tetragonal Cs2NiO2 (I4/mmm, No. 139), (110) surface plane, 9.2 Å slab; DFT-PBEsol; electron affinity: 2.77 eV
Ba (Im-3m); DFT-PBEsol; volume: 58.5 Å³/atom [experimental value: volume = 62.50 Å³/atom (5 K, diffraction)]
rhombohedral Sc2Te3 (R-3m, No. 166), isolated sheet, number of layers: 1; hybrid DFT (HSE06); theoretical band gap: 1.11 eV
orthorhombic AgTaS3 (Pnma, No. 62), (001) surface plane, 6.1 Å slab; HSE06@PBE; theoretical smallest direct gap: 1.591 eV
monoclinic LiAgTa2Te6 (C2/m, No. 12), (010) surface plane, 7.3 Å slab; DFT-PBE (remark: doubtful: the gap is so narrow that the bands may be crossed or inverted); theoretical smallest direct gap: 0.179 eV
orthorhombic Au2AgSn (Cmcm, No. 63); DFT-PBEsol; lattice constant a: 5.895 Å; lattice constant b: 10.25 Å; lattice constant c: 4.928 Å; density: 13.85 g/cm³; mean distance to the nearest neighbour: 2.865 Å; shortest distance between two atoms: 2.856 Å
trigonal ScGe2SbTe5 (P3m1, No. 156); DFT (LDA) (remark: doubtful: it includes the strain energy of another functional's geometry); formation energy: -0.39 eV/atom
orthorhombic CdHg2ZnS4 (Amm2, No. 38); DFT-PBEsol; density: 6.211 g/cm³; mean distance to the nearest neighbour: 2.430 Å; lattice constant a: 4.047 Å; lattice constant b: 8.130 Å; lattice constant c: 11.49 Å; mean distance from Cd to its 4 nearest neighbours: 2.500 Å
rhombohedral Ga2NP (R3m, No. 160), S_P center, site fraction 1/7; DFT-PBEsol; density of states within about 0.4 eV of the Fermi level: 0.085 states/eV per atom
fluorite-type NiSi2, (111) surface plane, 12.4 Å slab; DFT-PBEsol; density of states within about 0.2 eV of the Fermi level: 0.304 states/eV per atom
rhombohedral SnSiGe2 (R3m, No. 160), neutral V_Sn center (site 1 of 2), 32 atoms per supercell; DFT (LDA); density of states within about 0.4 eV of the Fermi level: 0.238 states/eV per atom
trigonal Y3ScIn4Al4N12 (P3m1, No. 156); DFT-PBEsol; lattice constant a: 6.414 Å; lattice constant c: 7.741 Å
ZnGeN2 (P3m1), Fe substituting for Ge, 1 in 9; PBE0 (remark: doubtful: the moment doesn't fit the electron count, so bands are partly filled on this k-mesh); theoretical widest gap near the Fermi level: 0.935 eV; theoretical gap between filled and empty levels: 0.000 eV; net spin moment of the cell: 4.5 μB; largest spin moment on one atom: 3.553 μB [experimental value: undoped ZnGeN2 (orthorhombic, Pna21): band gap = 3.3 eV]
orthorhombic Fe5Co4Ni (Cmmm, No. 65); MEAM (force field); shear modulus (Hill average): 70.86 GPa; Young's modulus (Hill average): 190.9 GPa; Poisson's ratio (Hill average): 0.347
trigonal W2Mo2S5Se3 (P3m1, No. 156), neutral V_Mo center (site 2 of 2), 36-site supercell, all Δμ = 0 relative to the elemental phases; rVV10; formation energy: 5.04 eV
tetragonal CoAgAl (I4mm, No. 107), (100) surface plane, 7.3 Å slab; DFT-PBEsol; density of states within about 0.2 eV of the Fermi level: 1.045 states/eV per atom
monoclinic In3Se2S (Cm, No. 8), isolated sheet, number of layers: 1; rev-vdW-DF2 (remark: doubtful); ionization potential: 6.34 eV
orthorhombic PtAgCuZn (Pmm2, No. 25); r²SCAN+D3(BJ)-ATM+SOC; density of states within about 0.2 eV of the Fermi level: 0.291 states/eV per atom; mean Fermi velocity: 8.392 10⁵ m/s
Y4C4I3Br, sheet; revPBE (remark: doubtful: it includes the strain energy of another functional's geometry); energy of mixing from YCBr and YCI as such sheets: 0.809 meV/atom
monoclinic ScCu2AlO4 (C2/m, No. 12), (010) surface plane, 7.6 Å slab; DFT-PBEsol; theoretical smallest direct gap: 1.956 eV
tetragonal YAgTe2 (P-421m, No. 113), (100) surface plane, 17.3 Å slab; r²SCAN+rVV10; ionization potential: 5.52 eV
ZnTe, (110) surface plane, 19.7 Å slab; HSE06@PBE; theoretical smallest direct gap: 2.193 eV [experimental value: bulk ZnTe (cubic, F-43m): band gap = 2.25 eV (300 K)]
orthorhombic WGeSi (Cmmm, No. 65); DFT-PBE; volume: 14.6 Å³/atom
hexagonal Sr3CrN3 (P63/m, No. 176), Co_Cr center, site fraction 1/4; DFT-PBE; lattice constant a: 7.761 Å; lattice constant c: 5.271 Å; mean distance from the doped site to its 3 nearest neighbours: 1.773 Å; change in volume per atom: -1.314 %
hexagonal HfSiO4 (P63mc, No. 186); DFT-PBEsol; formation energy: -3.12 eV/atom [experimental value: HfSiO4 (hafnon (zircon structure), I41/amd): formation enthalpy = -2050.6 kJ/mol (298 K, drop solution calorimetry)]
monoclinic MgZnW2O8 (P2, No. 3), Ta_W center (site 2 of 2), site fraction 1/4; DFT-PBE; lattice constant a: 4.740 Å; lattice constant b: 5.803 Å; lattice constant c: 5.006 Å; mean distance from the doped site to its 6 nearest neighbours: 2.023 Å; change in volume per atom: 0.912 %
beta-Sn3N4 (P63/m); DFT-PBEsol; volume: 16.6 Å³/atom
rhombohedral SbNbN2Cl2 (R3m, No. 160); SevenNet-0+D3(BJ) (machine-learned potential); formation energy: -0.65 eV/atom
wurtzite GaP (P63mc), (10-10) surface, 10.0 Å film; DFT-PBEsol; theoretical smallest direct gap: 1.407 eV [experimental value: GaP (P63mc): band gap = 2.19 eV (nanostructure, film, 10 K, photoluminescence excitation)]
ferroelectric NaNO2, (010) surface plane, 5.4 Å slab; MS2; electron affinity: 3.66 eV
rhombohedral LiNbO3 (R3c, No. 161); DFT-PBE; volume: 10.9 Å³/atom [experimental value: volume = 10.55 Å³/atom (diffraction)]
Zr3CN2 (Immm), (001) surface, 14.6 Å film; DFT-PBEsol; density of states within about 0.2 eV of the Fermi level: 0.333 states/eV per atom